Computed values

Calculations on NiSi3P4 (space group #215) with r2SCAN meta-GGA yield a net magnetic moment μ of 0.00 μB per atom.

Calculations on Hf3ZrO8 (space group P1) with HSE06 hybrid DFT yield a computed minimum direct band gap of 6.10 eV, a computed E_g^SOC of 5.79 eV, a crystal density of 9.35 g/cm³ and a signed distance to the hull of all other phases (positive above) of 23 meV atom⁻¹.

Calculations on LiMnWF6 (space group #113) with r2SCAN+U yield a crystal density of 5.28 g/cm³ and a signed distance to the hull of all other phases (positive above) of 53 meV atom⁻¹.

Calculations on MgHfTe3 (space group Fddd) with r2SCAN+rVV10 yield a crystal density of 6.59 g/cm³, a signed distance to the hull of all other phases (positive above) of 114 meV atom⁻¹ and a cohesive energy per atom of 4.09 eV per atom.

Calculations on LiCo2Ge4 (space group #166) with r2SCAN meta-GGA yield a net magnetic moment μ of 0.00 μB per atom.

With DFT (PBE), we obtain for double perovskite LiNd2IrO6 (remark: 4f moments left out) a net magnetic moment μ of 0.20 μB per atom.

With r2SCAN meta-GGA, we obtain for AgLuTe2 (space group #156) a formation energy from the elements of -0.98 eV per atom.

With r2SCAN meta-GGA, we obtain for KTaSiO5 (space group #164) a computed energy band gap of 3.59 eV.

Calculations on IrSiB2P5 (space group P1) with DFT (PBE) yield a crystal density of 5.13 g/cm³ and a cohesive energy per atom of 5.02 eV per atom.

With r2SCAN meta-GGA, we obtain for TlNO3 (space group #59) a formation energy from the elements of -0.58 eV per atom. Measurements on TlNO3 (Pnma) find a formation enthalpy of -243.93 kJ/mol, or -0.50563 eV/atom (298 K).

With r2SCAN meta-GGA, we obtain for In6TeO12 (space group #148) an average volume per atom of 12.3 Å³ per atom.

Calculations on CsNa2Bi (space group #194) with r2SCAN+rVV10 yield a crystal density of 4.65 g/cm³ and a cohesive energy per atom of 1.84 eV per atom.

Calculations on TiVIr3Zn (space group #129) with r2SCAN meta-GGA yield a net magnetic moment μ of 0.00 μB per atom.

Calculations on FeOs3 (space group P63/mmc) with r2SCAN meta-GGA yield an average volume per atom of 13.3 Å³ per atom.

Calculations on Rh2Pt (space group #12) with DFT (PBEsol) yield a formation energy from the elements of -0.01 eV per atom.

With DFT (PBE), we obtain for Li2GaAlS4 (space group #82) a net magnetic moment μ of 0.00 μB per atom.

Calculations on Tm6InPb (space group #225) with r2SCAN meta-GGA yield an average volume per atom of 27.3 Å³ per atom.

Calculations on Pt5C2O2Cl10 (space group #1) with r2SCAN+D4 yield a crystal density of 5.23 g/cm³ and a signed distance to the hull of all other phases (positive above) of 100 meV atom⁻¹.

With r2SCAN meta-GGA, we obtain for FeCo2B3 (space group #62) (remark: the magnetic order is undecided) a net magnetic moment μ of 0.20 μB per atom.

With r2SCAN+rVV10, we obtain for Ta2O2Cl5 (space group #12) a computed energy band gap of 1.26 eV.

With r2SCAN meta-GGA, we obtain for kieserite (MgSO4·H2O) a net magnetic moment μ of 0.00 μB per atom.

With HSE06 hybrid DFT, we obtain for KCaBi (space group #129) a formation energy from the elements of -0.81 eV per atom.

Calculations on ScPtGe (space group P-6m2) (no spin) with r2SCAN meta-GGA yield an average volume per atom of 17.3 Å³ per atom.

With rev-vdW-DF2, we obtain for YOCl (space group #166) a formation energy from the elements of -3.33 eV per atom. When YOCl (P4/nmm) is measured, the formation enthalpy is -1020 kJ/mol (powder, 298 K, oxide melt drop solution calorimetry).

With r2SCAN meta-GGA, we obtain for WMoCr2Rh6 (space group #38) an average volume per atom of 13.9 Å³ per atom.

Calculations on CuBe3S4 (space group #115) with r2SCAN+rVV10 yield an average volume per atom of 15.0 Å³ per atom.

Calculations on Li2SnO3 (space group #15) with r2SCAN meta-GGA yield a net magnetic moment μ of 0.00 μB per atom.

With r2SCAN+rVV10, we obtain for HgTi2N2Cl4 (space group P21/c) a shear modulus of 16 GPa and a Young modulus of 41.4 GPa.

With HSE06 hybrid DFT, we obtain for CsTlTe3 (space group #14) a computed energy band gap of 1.21 eV.

Calculations on KFeTe2 (space group #122) with r2SCAN+rVV10 yield a formation energy from the elements of -0.52 eV per atom.

Calculations on ThPaC2 (space group #141) with r2SCAN meta-GGA yield a formation energy from the elements of -0.48 eV per atom.

Calculations on Ca2H(BH4)3 (space group #119) with r2SCAN meta-GGA yield a formation energy from the elements of -0.38 eV per atom.